Q: What does r2SCAN meta-GGA give for Cd2 Mg2 S1 Se3 [No. 8]?
A: The V/N is 27 Å³/atom.

Q: What does rVV10 give for a two-dimensional crystal of Br1 Lu1 O1 (2L, parallel, top-layer Br over bottom-layer Lu)?
A: The E<sub>vac</sub> − E<sub>CBM</sub> is 3.5 eV.

Q: What does PET-OMat-S (machine-learned potential) give for Al2 In1 Y1 [No. 123]?
A: The V/N is 21 Å³/atom.

Task: estimate the MACE-MPA-0 (machine-learned potential) result for Au1 Cu2 Ga1 S4 [No. 121].
Answer: V/N 20 Å³/atom

Task: estimate the PET-OMAD-S+D3(BJ) (machine-learned potential) result for Ba1 Cs1 Sb1 [No. 194].
Answer: formation energy from the elements -0.9 eV atom⁻¹

Task: estimate the mBEEF result for C2 Nb1 W1 [No. 25] (1/1 SL).
Answer: DOS within ~0.4 eV of E<sub>F</sub> 0.556 states/eV per atom

Q: What does HSE06 hybrid DFT give for Co1 Ir1 Mo2 Rh2 Ta2 [No. 47] (2/2 SL)?
A: The formation energy from the elements is -0.3 eV atom⁻¹.

Q: What does GFN1-xTB (tight binding) give for wurtzite InP?
A: The V/N is 27 Å³/atom.
Measurements on InP (F-43m) find a volume of 25.27 Å³/atom (diffraction).

Task: estimate the PET-OMat-S (machine-learned potential) result for Co4 Si4 Ti1 Zr1 [No. 123] (1/1 SL).
Answer: bulk modulus B<sub>0</sub> 174 GPa

Task: estimate the TPSS result for a sheet of PbAt2 (remark: doubtful: it includes the strain energy of another functional's geometry).
Answer: formation energy from the elements -0.7 eV atom⁻¹

Q: What does r²SCAN+D3(BJ) give for a two-dimensional crystal of S2 Sb2 Te1 (bilayer, 180° twist, S on top of S)?
A: The interlayer binding energy of the bilayer is 0.170 J/m^2.

Task: estimate the HSEsol result for Ag2 As1 Ca1 P1 Sr1 [No. 156] (1/1 SL).
Answer: CBM effective mass 0.07 m₀

Task: estimate the r2SCAN meta-GGA result for CoSi [Pnma].
Answer: calculated density 6.366 g/cc, ⟨d<sub>NN</sub>⟩ 2.265 Å, a 5.249 Å, lattice constant b 2.892 Å, unit-cell edge length c 5.981 Å and average bond length from Co to its 10 closest atoms 2.481 Å
As measured, CoSi (cubic, P213) has a density of 6.6 g/cm³.

Task: estimate the DFT (PBEsol) result for Cu1 Ge1 Li1 Se3 [No. 1] (2/2 SL).
Answer: formation energy from the elements -0.5 eV atom⁻¹

Task: estimate the SevenNet-0 (machine-learned potential) result for Bi2 O3 [No. 164].
Answer: arithmetic mean of the Voigt and Reuss shear moduli 23.10 GPa, Hill-averaged Young's modulus 64.79 GPa, single-crystal elastic constant C11 156.4 GPa, single-crystal elastic constant C12 105.7 GPa, single-crystal elastic constant C13 86.60 GPa and single-crystal elastic constant C33 135.6 GPa
Experimentally, Bi2 O3 (β (tetragonal)) has a Young's modulus of 90 GPa (490 nm film on fused quartz, (021) oriented, nanoindentation).

Q: What does r2SCAN meta-GGA give for MgAu2Ga [P63/mmc]?
A: The theoretical electronic band gap is 0.0 eV.

Task: estimate the MACE-MPA-0 (machine-learned potential) result for Cr2 Rh3 Ru3 Zn4 [No. 47] (1/1 SL).
Answer: formation energy from the elements -0.1 eV atom⁻¹

Task: estimate the DFT (PBEsol) result for In3 Ir4 Pb3 [No. 13] (2/2 SL).
Answer: formation energy from the elements 0.1 eV atom⁻¹

Task: estimate the r2SCAN meta-GGA result for La2 Nb1 O8 Ta1 [No. 8] (2/2 SL).
Answer: formation energy from the elements -3.5 eV atom⁻¹

Q: What does HSE06 hybrid DFT give for Al1 In1 Se2 [No. 123] (1/1 SL)?
A: The bulk modulus B<sub>0</sub> is 63 GPa.

Task: estimate the MS2 result for W4BC [Pca21] (2 + 2 superlattice).
Answer: DOS within ~0.4 eV of E<sub>F</sub> 0.446 states/eV per atom

Task: estimate the DFT (PBEsol) result for L12 TiAl3 [Pm-3m].
Answer: DOS within ~0.4 eV of E<sub>F</sub> 0.565 states/eV per atom

Task: estimate the r2SCAN meta-GGA result for Ti1 W1 [No. 221].
Answer: R(589 nm) 42.75 %, imaginary part of the refractive index at 589 nm 2.284, refractive index n (λ = 193 nm) 0.937 and imaginary part of the refractive index at 193 nm 2.735

Task: estimate the DFT (PBEsol) result for Ni2 Pd2 Ti1 Zr1 [No. 65] (1/1 SL).
Answer: V/N 15 Å³/atom

Task: estimate the LDA (VWN) result for Al4 Ni1 Pt1 [No. 123] (1/1 SL).
Answer: DOS within ~0.4 eV of E<sub>F</sub> 0.418 states/eV per atom

Task: estimate the DFT (PBEsol) result for Al4 Co1 Fe3 [No. 123].
Answer: formation energy from the elements -0.4 eV atom⁻¹

Task: estimate the PET-MAD-S 1.6 (machine-learned potential) result for Cd3 Tl3 Zr1 [No. 166] (1/1 SL).
Answer: Debye temperature derived from elastic moduli 178.0 K

Task: estimate the GW (G0W0@r²SCAN) result for ZrGeO4 [I41/amd].
Answer: theoretical electronic band gap 6.7 eV

Task: estimate the MACE-MPA-0 (machine-learned potential) result for Ge1 Ni2 Zn2 [No. 164].
Answer: formation energy from the elements -0.2 eV atom⁻¹

Q: What does r2SCAN meta-GGA give for Ca4 Cd1 Pb1 Sn1 [No. 160] (1/1 SL)?
A: The DOS within ~0.4 eV of E<sub>F</sub> is 0.219 states/eV per atom.

Q: What does PET-OMat-S (machine-learned potential) give for GdInAl2 [P4/mmm]?
A: The bulk modulus B<sub>0</sub> is 68 GPa.

Task: estimate the r²SCAN-L result for Sn1 Ti2 [No. 194] (remark: doubtful: it includes the strain energy of another functional's geometry).
Answer: formation energy from the elements -0.3 eV atom⁻¹